Simulation summary

rVV10 run on SnCdSe2Te [R3m, #160] finished: volume = 27.7 Å³/atom
PET-MAD-S 1.6 (machine-learned potential) run on ordered InSb0.5As0.5 [I-42d, #122] finished: volume = 31.5 Å³/atom
PBEsol run on AlGa2In3Sb6 [Cm, #8], +0.75% biaxial strain in the (001) plane finished: volume = 32.0 Å³/atom
LAK run on ordered Zr0.5Ti0.5N [R-3m, #166] finished: volume = 11.1 Å³/atom
MACE-MPA-0 (machine-learned potential) run on Al4PAsSb2 [Ama2, #40] finished: volume = 25.4 Å³/atom
LAK run on Sn2CGe [P3m1, #156] finished: volume = 23.1 Å³/atom
PBEsol run on rock-salt TiN [Fm-3m], +2% biaxial strain in the (110) plane finished: volume = 9.5 Å³/atom [experimental value: unstrained TiN (Fm-3m): volume 9.51 Å³/atom (diffraction)]
PET-MAD-S 1.6 (machine-learned potential) run on Ti4CN3 [Pm-3m], at 2.5 GPa finished: volume = 9.6 Å³/atom
PET-OMat-S (machine-learned potential) run on ordered Al0.75In0.25P [Amm2, #38] finished: volume = 22.1 Å³/atom
SevenNet-l3i5+D3(BJ) (machine-learned potential) run on ZnCdSeTe [Pmm2, #25], -1.6% biaxial strain in the (100) plane finished: volume = 27.9 Å³/atom
PET-MAD-S 1.6+D3(BJ) (machine-learned potential) run on ordered Cd0.5Zn0.5Cl2 [C2/m, #12] finished: volume = 22.9 Å³/atom
PBEsol run on SnIn2Au9 [P-3m1, #164] finished: volume = 18.2 Å³/atom
PBE run on CdSnTeSe [C2, #5] finished: volume = 28.7 Å³/atom
GFN1-xTB (tight binding) run on MoNbS4 [P-6m2, #187], +1.5% biaxial strain in the (0001) plane finished: volume = 17.5 Å³/atom
PBE run on CrCuBa2F8 [Fmmm, #69], +1.5% biaxial strain in the (100) plane finished: volume = 17.7 Å³/atom
r2SCAN run on ordered Ga0.5Al0.5P [P3m1, #156], +0.8% uniaxial strain along [0001] finished: volume = 20.5 Å³/atom
LDA run on KGe3P3 [Pmc21, #26], +1.2% biaxial strain in the (001) plane finished: volume = 24.3 Å³/atom
PET-OMat-S (machine-learned potential) run on SnGe2O6 [C2], +1.2% biaxial strain in the (001) plane finished: volume = 15.9 Å³/atom
optB88-vdW run on Pb3Si [R3m, #160] finished: volume = 38.1 Å³/atom
PET-MAD-S 1.6 (machine-learned potential) run on ordered Ta0.5Nb0.5N [P3m1, #156] finished: volume = 10.6 Å³/atom
PBE run on Ge5SSeTe3 [Cm, #8], +3% uniaxial strain along [010] finished: volume = 26.0 Å³/atom
WC run on In4Sb3I3 [P2/m, #10], -0.75% biaxial strain in the (001) plane finished: volume = 32.9 Å³/atom
PBEsol run on L12 Pt3Lu finished: volume = 16.3 Å³/atom [experimental value: volume 16.33 Å³/atom (diffraction)]
PET-OMat-S (machine-learned potential) run on Ni2PtCo2 [R-3m, #166], +0.8% biaxial strain in the (0001) plane finished: volume = 12.2 Å³/atom
PBEsol run on Ti3NbO8 [C2/m, #12], -1.2% biaxial strain in the (100) plane finished: volume = 10.6 Å³/atom
rigid-ion Morse (force field) run on delafossite cuprous aluminate [R-3m, #166], +0.8% biaxial strain in the (0001) plane finished: volume = 10.0 Å³/atom [experimental value: unstrained CuAlO2 (R-3m): volume 10.04 Å³/atom (diffraction)]
r2SCAN run on cubic strontium fluoride finished: volume = 16.2 Å³/atom [experimental value: volume 15.54 Å³/atom (diffraction)]
PBEsol run on ordered Ti0.5Zr0.5O2 [Pc, #7] finished: volume = 10.9 Å³/atom
LDA+U run on TlNd3 [Pm-3m, #221] finished: volume = 28.0 Å³/atom [experimental value: volume 30.03 Å³/atom (diffraction)]
PBEsol run on Ba2LuAg3O6 [P4/mmm] finished: volume = 16.5 Å³/atom
PET-OMat-S (machine-learned potential) run on Ni2PdRuSi8 [P4/mmm, #123] finished: volume = 14.4 Å³/atom
PBEsol run on CoMnY2O6 [P-6m2, #187], +2% biaxial strain in the (11-20) plane (remark: not the ground state) finished: volume = 12.2 Å³/atom